| compound | symmetry | case | theory | remark | result | measured |
|---|---|---|---|---|---|---|
| CsCl-type MnRh | - | - | DFT-PBE | not the ground state | ρ$_{calc}$ 9.378 g/cm^3; mean distance to the closest neighbouring atom 2.628 angstrom; lattice parameter along the a axis 3.035 angstrom; average distance from the Rh site to its 12 nearest neighbors 2.764 angstrom | a = 3.044 Å |
| rhombohedral Hf$_{2}$CN | R-3m, rhombohedral | - | DFT-PBEsol | - | ρ$_{calc}$ 13.43 g/cm^3; mean distance to the closest neighbouring atom 2.274 angstrom; lattice parameter along the a axis 3.223 angstrom; average distance from the Hf site to its 6 nearest neighbors 2.279 angstrom | - |
| PbSiGe2 | P3m1 | - | DFT-PBE | - | ρ$_{calc}$ 5.798 g/cm^3; mean distance to the closest neighbouring atom 2.551 angstrom; lattice parameter along the a axis 4.225 angstrom; lattice parameter c 21.15 angstrom; average distance from the Pb site to its 4 nearest neighbors 2.703 angstrom | - |
| TmNiBi | F-43m | - | DFT-PBEsol | - | ρ$_{calc}$ 11.10 g/cm^3; mean distance to the closest neighbouring atom 2.768 angstrom; lattice parameter along the a axis 6.393 angstrom; average distance from the Bi site to its 4 nearest neighbors 2.768 angstrom | a = 6.371 Å (polycrystal, powder X-ray diffraction) |
| rhombohedral sodium niobate | R3c, rhombohedral | - | DFT-PBEsol | - | ρ$_{calc}$ 4.575 g/cm^3; lattice parameter along the a axis 5.481 angstrom; lattice parameter c 13.72 angstrom | a = 5.486, c = 13.73 Å (84 K, diffraction); NaNbO3 (orthorhombic, Pbcm): density 4.55 g/cm³ |
| trigonal Ga$_{3}$InN$_{3}$As | P3m1, trigonal | - | DFT-PBEsol | - | ρ$_{calc}$ 6.141 g/cm^3; mean distance to the closest neighbouring atom 2.036 angstrom; lattice parameter along the a axis 3.441 angstrom; lattice parameter c 11.63 angstrom; average distance from the N site to its 4 nearest neighbors 2.067 angstrom | - |
| Cd2Nb | Fddd | - | DFT-PBEsol | - | ρ$_{calc}$ 8.589 g/cm^3; mean distance to the closest neighbouring atom 2.756 angstrom; b 8.652 angstrom; lattice parameter c 21.68 angstrom; average distance from the Cd site to its 13 nearest neighbors 3.159 angstrom | - |
| rhombohedral InScO$_{3}$ | R3c, rhombohedral | - | DFT-PBE | - | ρ$_{calc}$ 5.508 g/cm^3; mean distance to the closest neighbouring atom 2.091 angstrom; lattice parameter along the a axis 5.452 angstrom; lattice parameter c 14.60 angstrom; average distance from the In site to its 6 nearest neighbors 2.221 angstrom | - |
| PbMgS2 | P-6m2 | - | r2SCAN+rVV10 | - | ρ$_{calc}$ 4.142 g/cm^3; mean distance to the closest neighbouring atom 2.527 angstrom; lattice parameter along the a axis 4.054 angstrom; lattice parameter c 16.65 angstrom; average distance from the Mg site to its 3 nearest neighbors 2.351 angstrom | - |
| cubic TaDySrBaO$_{6}$ | F-43m, cubic | - | DFT-PBE | - | ρ$_{calc}$ 7.214 g/cm^3; mean distance to the closest neighbouring atom 2.227 angstrom; lattice parameter along the a axis 8.489 angstrom; average distance from the Ta site to its 6 nearest neighbors 2.004 angstrom | - |
| cubic AlLiNa$_{2}$H$_{6}$ | Fm-3m, cubic | uniaxially strained by -1% along [110] | DFT-PBEsol | - | ρ$_{calc}$ 1.489 g/cm^3; mean distance to the closest neighbouring atom 1.921 angstrom; shortest bond length from Al to its first coordination sphere 1.745 angstrom; distance from Al to its farthest first-shell neighbor 1.753 angstrom; average strain perpendicular to the loading direction 0.177 % | unstrained AlLiNa2H6 (Fm-3m): density 1.405 g/cm³ |
| orthorhombic BiSnCuAg | Pmm2, orthorhombic | - | DFT-PBE | - | ρ$_{calc}$ 8.971 g/cm^3; mean distance to the closest neighbouring atom 2.719 angstrom; lattice parameter along the a axis 4.304 angstrom; b 5.475 angstrom; lattice parameter c 7.842 angstrom; average distance from the Ag site to its 8 nearest neighbors 2.931 angstrom | - |